{"compound": "half-Heusler ScPtSb", "method": "PET-OMAD-S (machine-learned potential)", "shear modulus (Hill average) [GPa]": 53.23, "Young's modulus (Hill average) [GPa]": 137.5, "elastic constant C11 [GPa]": 166.4, "elastic constant C12 [GPa]": 82.14, "elastic constant C44 [GPa]": 62.22, "Poisson's ratio (Hill average)": 0.292}
{"compound": "zinc-blende AlN", "method": "DFT-PBEsol", "shear modulus (Hill average) [GPa]": 119.0, "Young's modulus (Hill average) [GPa]": 298.4, "elastic constant C11 [GPa]": 287.4, "elastic constant C12 [GPa]": 158.5, "elastic constant C44 [GPa]": 179.3, "highest zone-centre vibration of the computed cell [cm⁻¹]": 705.0, "observed": "AlN (P63mc): shear modulus = 137 GPa (ceramic, 298 K), Young's modulus = 350 GPa (typical value)"}
{"compound": "LiIrGa2", "space_group": "Fm-3m", "system": "at 6 GPa", "method": "PET-OMAD-S (machine-learned potential)", "shear modulus (Hill average) [GPa]": 36.82, "Young's modulus (Hill average) [GPa]": 102.4, "elastic constant C11 [GPa]": 166.1, "elastic constant C12 [GPa]": 151.7, "elastic constant C44 [GPa]": 91.09, "Poisson's ratio (Hill average)": 0.391}
{"compound": "wurtzite BP", "space_group": "P6_3mc", "system": "at 8 gigapascals", "method": "DFT-PBEsol", "shear modulus (Hill average) [GPa]": 172.8, "Young's modulus (Hill average) [GPa]": 402.2, "elastic constant C11 [GPa]": 458.2, "elastic constant C12 [GPa]": 86.58, "elastic constant C13 [GPa]": 46.57, "observed": "BP (F-43m) at ambient pressure: shear modulus = 136 GPa, Young's modulus = 362 GPa (polycrystal, nanoindentation)"}
{"compound": "cubic Na2AuSn", "space_group": "F-43m", "method": "PET-OMAD-S (machine-learned potential)", "shear modulus (Hill average) [GPa]": 16.32, "Young's modulus (Hill average) [GPa]": 43.55, "elastic constant C11 [GPa]": 56.26, "elastic constant C12 [GPa]": 37.66, "elastic constant C44 [GPa]": 23.77, "Poisson's ratio (Hill average)": 0.335}
{"compound": "NbCu2Al", "space_group": "Fm-3m", "method": "PET-OMAD-S (machine-learned potential)", "shear modulus (Hill average) [GPa]": 28.70, "Young's modulus (Hill average) [GPa]": 80.84, "elastic constant C11 [GPa]": 157.2, "elastic constant C12 [GPa]": 141.8, "elastic constant C44 [GPa]": 63.36, "Poisson's ratio (Hill average)": 0.408}
{"compound": "rutile GeO2", "space_group": "P4_2/mnm", "system": "under biaxial strain of +0.5% in the (001) plane", "method": "DFT-PBEsol", "shear modulus (Hill average) [GPa]": 129.2, "Young's modulus (Hill average) [GPa]": 323.8, "elastic constant C11 [GPa]": 276.1, "elastic constant C12 [GPa]": 157.7, "elastic constant C13 [GPa]": 161.6, "observed": "unstrained GeO2 (P42/mnm): C11 = 337.2 GPa (single crystal, ultrasonics), C12 = 188.2 GPa (single crystal, ultrasonics); unstrained GeO2 (rutile structure, P42/mnm): shear modulus = 150.8 GPa (298 K, isotropic average), C13 = 187.4 GPa (298 K); unstrained GeO2 (tetragonal, P42/mnm): Young's modulus = 378 GPa (isotropic average)"}
{"compound": "rock-salt NaF", "space_group": "Fm-3m", "method": "PET-OMAD-S (machine-learned potential)", "shear modulus (Hill average) [GPa]": 31.29, "Young's modulus (Hill average) [GPa]": 76.53, "elastic constant C11 [GPa]": 97.92, "elastic constant C12 [GPa]": 20.10, "elastic constant C44 [GPa]": 27.04, "highest zone-centre vibration of the computed cell [cm⁻¹]": 275.3, "observed": "shear modulus = 31.16 GPa (NaCl structure, polycrystal, 298 K, Voigt-Reuss-Hill average of single-crystal constants, from single-crystal elastic constants), Young's modulus = 76.99 GPa (NaCl structure, polycrystal, 298 K, Voigt-Reuss-Hill average of single-crystal constants, from single-crystal elastic constants), C11 = 108.5 GPa (4.2 K), C12 = 24.2 GPa (cubic, single crystal, 298 K), C44 = 28.1 GPa (rocksalt)"}
{"compound": "fluorite-type LaH2", "method": "PET-OMat-S (machine-learned potential)", "shear modulus (Hill average) [GPa]": 31.36, "Young's modulus (Hill average) [GPa]": 80.42, "elastic constant C11 [GPa]": 84.44, "elastic constant C12 [GPa]": 50.15, "elastic constant C44 [GPa]": 46.94, "Poisson's ratio (Hill average)": 0.282}
{"compound": "tetragonal B3N2As", "space_group": "I-4m2", "method": "PET-OMAD-S (machine-learned potential)", "shear modulus (Hill average) [GPa]": 209.6, "Young's modulus (Hill average) [GPa]": 490.6, "elastic constant C11 [GPa]": 475.8, "elastic constant C12 [GPa]": 106.2, "elastic constant C13 [GPa]": 138.3, "elastic constant C33 [GPa]": 518.8}
{"compound": "cubic La3PbTe4", "space_group": "Pm-3m", "method": "PET-OMAD-S (machine-learned potential)", "shear modulus (Hill average) [GPa]": 14.04, "Young's modulus (Hill average) [GPa]": 39.21, "highest zone-centre vibration of the computed cell [cm⁻¹]": 142.7, "energy of mixing from LaTe and PbTe in the Fm-3m structure [meV/atom]": 24.45, "Poisson's ratio (Hill average)": 0.397, "longitudinal speed of sound in a polycrystal [km/s]": 3.383}
{"compound": "cubic RuWMo2", "space_group": "Fm-3m", "method": "PET-MAD-S 1.6 (machine-learned potential)", "shear modulus (Hill average) [GPa]": 62.83, "Young's modulus (Hill average) [GPa]": 171.2, "elastic constant C11 [GPa]": 291.1, "elastic constant C12 [GPa]": 166.4, "elastic constant C44 [GPa]": 63.16, "Poisson's ratio (Hill average)": 0.363}
{"compound": "rhombohedral LiAsH6", "space_group": "R-3", "method": "DFT-PBEsol", "shear modulus (Hill average) [GPa]": 12.06, "Young's modulus (Hill average) [GPa]": 30.51, "elastic constant C11 [GPa]": 38.39, "elastic constant C12 [GPa]": 10.03, "elastic constant C13 [GPa]": 15.12, "elastic constant C33 [GPa]": 37.55}
{"compound": "hexagonal RuIr", "space_group": "P-6m2", "method": "PET-OMAD-S (machine-learned potential)", "shear modulus (Hill average) [GPa]": 195.7, "Young's modulus (Hill average) [GPa]": 495.4, "elastic constant C11 [GPa]": 639.0, "elastic constant C12 [GPa]": 188.6, "elastic constant C13 [GPa]": 216.9, "elastic constant C33 [GPa]": 651.9}
{"compound": "tetragonal ordered Ga0.5In0.5N", "space_group": "I-42d", "method": "PET-OMAD-S (machine-learned potential)", "shear modulus (Hill average) [GPa]": 72.16, "Young's modulus (Hill average) [GPa]": 187.0, "elastic constant C11 [GPa]": 214.7, "elastic constant C12 [GPa]": 123.4, "elastic constant C13 [GPa]": 124.2, "elastic constant C33 [GPa]": 201.2}
{"compound": "Ti2HfC2N", "space_group": "I4mm", "method": "PET-OMat-S (machine-learned potential)", "shear modulus (Hill average) [GPa]": 175.1, "Young's modulus (Hill average) [GPa]": 423.6, "elastic constant C11 [GPa]": 464.8, "elastic constant C12 [GPa]": 136.7, "elastic constant C13 [GPa]": 114.1, "elastic constant C33 [GPa]": 532.2}
{"compound": "cubic KF", "space_group": "Fm-3m", "method": "PET-OMAD-S (machine-learned potential)", "shear modulus (Hill average) [GPa]": 17.92, "Young's modulus (Hill average) [GPa]": 45.15, "elastic constant C11 [GPa]": 66.11, "elastic constant C12 [GPa]": 13.95, "elastic constant C44 [GPa]": 13.88, "Poisson's ratio (Hill average)": 0.260, "observed": "shear modulus = 16.7 GPa (NaCl structure, polycrystal, 298 K, Voigt-Reuss-Hill average of single-crystal constants, from single-crystal elastic constants), Young's modulus = 41 GPa, C11 = 65.6 GPa (NaCl structure, single crystal, 298 K, adiabatic, ultrasonic), C12 = 14.27 GPa (B1, single crystal, 298 K, adiabatic), C44 = 12.65 GPa (single crystal, 240 K), Poisson's ratio = 0.275 (NaCl structure, polycrystal, 298 K, Voigt-Reuss-Hill average of single-crystal constants, from single-crystal elastic constants)"}
{"compound": "trigonal HfWC", "space_group": "P3m1", "method": "PET-OMat-S (machine-learned potential)", "shear modulus (Hill average) [GPa]": 106.3, "Young's modulus (Hill average) [GPa]": 274.6, "elastic constant C11 [GPa]": 399.2, "elastic constant C12 [GPa]": 117.8, "elastic constant C13 [GPa]": 135.9, "elastic constant C33 [GPa]": 396.7}
{"compound": "trigonal Al3PSb2", "space_group": "P3m1", "method": "DFT-PBEsol", "shear modulus (Hill average) [GPa]": 32.08, "Young's modulus (Hill average) [GPa]": 81.83, "elastic constant C11 [GPa]": 107.4, "elastic constant C12 [GPa]": 38.22, "elastic constant C13 [GPa]": 33.65}
{"compound": "monoclinic Na2LiRh3O6", "space_group": "C2/m", "method": "DFT-PBEsol", "shear modulus (Hill average) [GPa]": 65.18, "Young's modulus (Hill average) [GPa]": 167.3, "highest zone-centre vibration of the computed cell [cm⁻¹]": 557.6, "energy of mixing from NaRhO2 and LiRhO2 in the R-3m structure [meV/atom]": 14.66, "Poisson's ratio (Hill average)": 0.283, "longitudinal speed of sound in a polycrystal [km/s]": 5.924}
{"compound": "CsCl-type RuSi", "space_group": "Pm-3m", "method": "PET-OMAD-S (machine-learned potential)", "shear modulus (Hill average) [GPa]": 113.6, "Young's modulus (Hill average) [GPa]": 295.9, "elastic constant C11 [GPa]": 455.3, "elastic constant C12 [GPa]": 146.8, "elastic constant C44 [GPa]": 92.36, "Poisson's ratio (Hill average)": 0.302}
{"compound": "Sr", "space_group": "Fm-3m", "method": "DFT-PBEsol", "shear modulus (Hill average) [GPa]": 6.43, "Young's modulus (Hill average) [GPa]": 16.48, "elastic constant C11 [GPa]": 15.94, "elastic constant C12 [GPa]": 10.96, "elastic constant C44 [GPa]": 11.88, "Poisson's ratio (Hill average)": 0.282, "observed": "shear modulus = 6.03 GPa, Young's modulus = 15.7 GPa, C11 = 17 GPa (from measured phonon spectra), C12 = 12.04 GPa (from measured phonon spectra), C44 = 9.9 GPa (from measured phonon spectra), Poisson's ratio = 0.28 (fcc, polycrystal, derived from measured elastic moduli)"}
{"compound": "Mg4TeSe3", "space_group": "Cm", "method": "DFT-PBEsol", "shear modulus (Hill average) [GPa]": 13.43, "Young's modulus (Hill average) [GPa]": 36.57, "highest zone-centre vibration of the computed cell [cm⁻¹]": 303.5, "energy of mixing from MgTe and MgSe in the P63mc structure [meV/atom]": 15.89, "Poisson's ratio (Hill average)": 0.362, "longitudinal speed of sound in a polycrystal [km/s]": 4.245}
{"compound": "tetragonal ordered Hf0.5Ti0.5C", "space_group": "P4/mmm", "method": "PET-OMat-S (machine-learned potential)", "shear modulus (Hill average) [GPa]": 159.8, "Young's modulus (Hill average) [GPa]": 390.2, "elastic constant C11 [GPa]": 444.5, "elastic constant C12 [GPa]": 145.4, "elastic constant C13 [GPa]": 110.0, "elastic constant C33 [GPa]": 478.5}
{"compound": "Ta3NbP4", "space_group": "C2", "method": "DFT-PBE", "shear modulus (Hill average) [GPa]": 122.8, "Young's modulus (Hill average) [GPa]": 306.2, "highest zone-centre vibration of the computed cell [cm⁻¹]": 406.8, "energy of mixing from NbP and TaP in the I41md structure [meV/atom]": -1.383, "Poisson's ratio (Hill average)": 0.247, "longitudinal speed of sound in a polycrystal [km/s]": 6.078}
{"compound": "tetragonal B2NP", "space_group": "P-4m2", "system": "uniaxial strain ∥ [001]: +0.5%", "method": "DFT-PBEsol", "shear modulus (Hill average) [GPa]": 213.6, "Young's modulus (Hill average) [GPa]": 488.7, "elastic constant C11 [GPa]": 514.4, "elastic constant C12 [GPa]": 38.45, "elastic constant C13 [GPa]": 113.5}
{"compound": "cubic ordered K0.75Li0.25F", "space_group": "Pm-3m", "method": "DFT-PBEsol", "shear modulus (Hill average) [GPa]": 20.43, "Young's modulus (Hill average) [GPa]": 51.90, "highest zone-centre vibration of the computed cell [cm⁻¹]": 268.7, "Poisson's ratio (Hill average)": 0.270, "longitudinal speed of sound in a polycrystal [km/s]": 5.130, "transverse speed of sound in a polycrystal [km/s]": 2.878}
{"compound": "rhombohedral Bi", "space_group": "R-3m", "system": "at 1 gigapascals", "method": "PET-OMAD-S (machine-learned potential)", "shear modulus (Hill average) [GPa]": 15.14, "Young's modulus (Hill average) [GPa]": 40.22, "elastic constant C11 [GPa]": 67.58, "elastic constant C12 [GPa]": 27.68, "elastic constant C13 [GPa]": 30.68, "elastic constant C33 [GPa]": 44.58, "observed": "Bi (R-3m) at ambient pressure: shear modulus = 12 GPa, Young's modulus = 32 GPa (in tension), C11 = 63.22 GPa (single crystal, ultrasonic pulse echo), C12 = 24.7 GPa (single crystal, 301 K, adiabatic), C13 = 24.7 GPa (single crystal, ultrasonic pulse echo); Bi (trigonal, R-3m) at ambient pressure: C33 = 38.1 GPa (single crystal, 293 K, ultrasonic)"}
{"compound": "chalcopyrite CuInTe2", "system": "at 6 gigapascals", "method": "DFT-PBEsol", "shear modulus (Hill average) [GPa]": 19.56, "Young's modulus (Hill average) [GPa]": 54.20, "elastic constant C11 [GPa]": 94.27, "elastic constant C12 [GPa]": 71.70, "elastic constant C13 [GPa]": 70.72, "observed": "CuInTe2 (chalcopyrite, I-42d) at ambient pressure: Young's modulus = 64 GPa (ultrasound)"}
{"compound": "chalcopyrite ZnSnAs2", "method": "DFT-PBE", "shear modulus (Hill average) [GPa]": 30.58, "Young's modulus (Hill average) [GPa]": 77.16, "elastic constant C11 [GPa]": 80.63, "elastic constant C12 [GPa]": 40.43, "elastic constant C13 [GPa]": 40.15, "elastic constant C33 [GPa]": 82.78, "observed": "Young's modulus = 97.7 GPa"}
{"compound": "tetragonal W2Ge3", "space_group": "I4/mmm", "method": "PET-OMAD-S (machine-learned potential)", "shear modulus (Hill average) [GPa]": 81.56, "Young's modulus (Hill average) [GPa]": 215.1, "elastic constant C11 [GPa]": 306.0, "elastic constant C12 [GPa]": 151.3, "elastic constant C13 [GPa]": 129.7, "elastic constant C33 [GPa]": 347.6}
{"compound": "rock-salt SnTe", "method": "PET-OMAD-S (machine-learned potential)", "shear modulus (Hill average) [GPa]": 21.67, "Young's modulus (Hill average) [GPa]": 55.76, "elastic constant C11 [GPa]": 123.2, "elastic constant C12 [GPa]": 3.69, "elastic constant C44 [GPa]": 9.21, "Poisson's ratio (Hill average)": 0.286, "observed": "shear modulus = 20.8 GPa (isotropic average of measured elastic constants), Young's modulus = 51.2 GPa (ultrasonic pulse echo), C11 = 109.3 GPa (cubic, 293 K), C12 = 2.1 GPa (298 K), C44 = 9.69 GPa (298 K), Poisson's ratio = 0.3 (ultrasonic pulse echo)"}